Ge by PET-MAD-S 1.6 (machine-learned potential) -> bulk modulus K 60 GPa [experimental value: bulk modulus 75.8 GPa (diamond cubic)]
KLaSn2O6 [P4/mmm] by r²SCAN -> bulk modulus K 168 GPa
ZrPtS4 [P2/m] by rev-vdW-DF2 -> harmonic average of the effective mass of holes over crystal directions 0.525 m_e
Ba3B6Ge2O16 [P-1], -1% biaxial strain in the (001) plane by PBEsol -> cell volume per atom 11.7 Å³/atom [experimental value: unstrained Ba3B6Ge2O16 (P-1): volume 11.74 Å³/atom (293 K, diffraction)]
B2 CsCl, at 2 GPa by PBEsol -> cell volume per atom 31.0 Å³/atom [experimental value: CsCl (Pm-3m) at ambient pressure: volume 34.84 Å³/atom (diffraction)]
WVP2I2 [P-6m2] by rev-vdW-DF2 -> cell volume per atom 21.9 Å³/atom
TiAl [P4/nmm], +3% uniaxial strain along [110], other dimensions held by PBEsol -> DOS within ~0.2 eV of EF 0.970 states/eV per atom, tension-positive uniaxial stress 4.267 GPa
Ge3Si7 [R3m] by PET-OMat-S (machine-learned potential) -> formation energy 0.02 eV atom⁻¹
tetragonal BiOCl, -2% uniaxial strain along [001] by PBE+D3(BJ) (remark: without LO-TO splitting) -> maximum zone-center phonon frequency (no LO-TO splitting) 462 cm-1
2H-WSe2, -2.4% biaxial strain in the (0001) plane by PET-OMat-S+D3(BJ) (machine-learned potential) (remark: without LO-TO splitting) -> maximum zone-center phonon frequency (no LO-TO splitting) 310 cm-1 [experimental value: unstrained WSe2 (P63/mmc): highest zone-centre phonon 310 cm⁻¹ (resonant Raman scattering)]
Ir2GeSi [P21], +1.5% biaxial strain in the (001) plane by r²SCAN (remark: doubtful) -> DOS within ~0.2 eV of EF 0.113 states/eV per atom
RbAgO [I4/mmm], -0.5% biaxial strain in the (100) plane by r²SCAN -> c 5.772 angstrom, density 4.777 g cm⁻³, mean distance to the closest neighbouring atom 2.309 angstrom, shortest O nearest-neighbour distance 2.051 angstrom, d_max from O to its first coordination shell 2.051 angstrom, strain along the (100) plane normal 0.398 % [experimental value: unstrained RbAgO (I4/mmm): a = 10.025, c = 5.67 Å]
YRe2SiC [Cmcm], -0.75% uniaxial strain along [100] by PBE -> calculated bandgap energy 0.00 eV
GeBi2Sb2Te7 [P-3m1], +1% biaxial strain in the (0001) plane by rev-vdW-DF2 -> elastic strain energy 1.281 meV atom⁻¹, mean in-plane stress (negative in compression) 0.649 GPa
Sr2HfTiO6 [I4/m], -0.5% biaxial strain in the (001) plane by PBEsol -> unit cell dimension a 5.572 angstrom, c 8.067 angstrom, density 6.597 g cm⁻³, mean distance to the closest neighbouring atom 2.092 angstrom, shortest Ti nearest-neighbour distance 1.951 angstrom, d_max from Ti to its first coordination shell 1.972 angstrom
SnGe2SiO8 [Cmm2] by MACE-MPA-0+D3(BJ) (machine-learned potential) -> cell volume per atom 9.8 Å³/atom